Formula & Symmetry & System & Theory & Remark & Result & experimental value \\
\hline
HfAu2 & I4/mmm & at 6 GPa & SevenNet-l3i5 (machine-learned potential) & - & V/N 18 A^3/atom & - \\
YCoZn4 & F-43m & - & PBEsol & - & reciprocal of the direction-averaged inverse hole effective mass 0.178 m₀; median energy of optical transitions 1.710 eV & - \\
AuPd2CoSn2 & P3m1 & - & PBEsol & - & elastic stiffness c33 201.9 GPa; elastic stiffness c44 21.11 GPa; Poisson's ratio (Hill) 0.411; v_L (polycrystal) 4.037 km/s; v_t (polycrystal) 1.568 km/s; θ_D from elastic constants 209.6 K & - \\
Sb4SSe3Te2 & R3m & -1% biaxial strain in the (0001) plane & r2SCAN+D3(BJ) & - & electron effective mass m* 0.16 m₀ & - \\
Co3Ga2Sn2 & R-3m & - & PET-OMat-S (machine-learned potential) & without LO-TO splitting & highest Γ-point phonon frequency 237 cm^-1 & - \\
Pb2HgS2Te & I-4m2 & - & PBEsol & - & V/N 34 A^3/atom & - \\
Hf2TaPtS8 & P3m1 & - & r2SCAN+rVV10 & - & mass per unit volume 6.588 g/cm^3; nearest-neighbor distance averaged over all atoms 2.484 Å; a 3.542 Å; length of lattice vector c 22.95 Å; average Pt-site bond length (6 nearest neighbors) 2.388 Å & - \\
Ag3Cu3Ga2 & Pmmm & - & LDA & - & ΔE_f 0.0 eV atom⁻¹ & - \\
BaSrRh2O6 & P3m1 & +3.6% biaxial strain in the (0001) plane & r2SCAN & - & a 5.875 Å; length of lattice vector c 5.009 Å; mass per unit volume 5.840 g/cm^3; nearest-neighbor distance averaged over all atoms 2.133 Å; shortest center-to-vertex distance in the Rh coordination polyhedron 2.002 Å; first-shell Rh bond distance (max.) 2.028 Å & - \\
NbMo7 & P4/mmm & [100], [001] shear strain component = +3.6% & optB88-vdW & - & mean density of states in a window of roughly ±0.2 eV centred on E_F 0.558 states/eV per atom & - \\
Mn3NiAl4 & Pmmm & - & PBEsol+DMFT & - & largest paramagnetic-state d-shell local moment at long times 2.762 μ_B; maximum instantaneous local moment of a d shell 3.080 μ_B & - \\
Cu2HgSnS4 & Aem2 & - & r2SCAN & - & mean density of states in a window of roughly ±0.4 eV centred on E_F 0.188 states/eV per atom & - \\
Ti8LiPdZn2 & I4/mmm & - & PBEsol & - & mean density of states in a window of roughly ±0.4 eV centred on E_F 0.895 states/eV per atom; G_VRH 46.07 GPa; aggregate Young's modulus Y (VRH) 122.2 GPa; elastic stiffness c11 166.8 GPa; elastic stiffness c12 77.74 GPa; elastic stiffness c13 107.0 GPa & - \\
AlB5N5Sb & P-6m2 & - & r2SCAN+rVV10 & - & mass per unit volume 2.734 g/cm^3; nearest-neighbor distance averaged over all atoms 1.800 Å; a 3.117 Å; length of lattice vector c 19.69 Å; average Sb-site bond length (3 nearest neighbors) 1.800 Å & - \\
wurtzite cadmium(II) sulfide & P6_3mc & under biaxial strain of -2% in the (10-10) plane & LDA (VWN) & - & theoretical bandgap 0.9 eV & unstrained CdS (P63mc): band gap 2.5 eV \\
Sr5Pt4 & C2/m & - & PBEsol & - & mean density of states in a window of roughly ±0.2 eV centred on E_F 0.383 states/eV per atom & - \\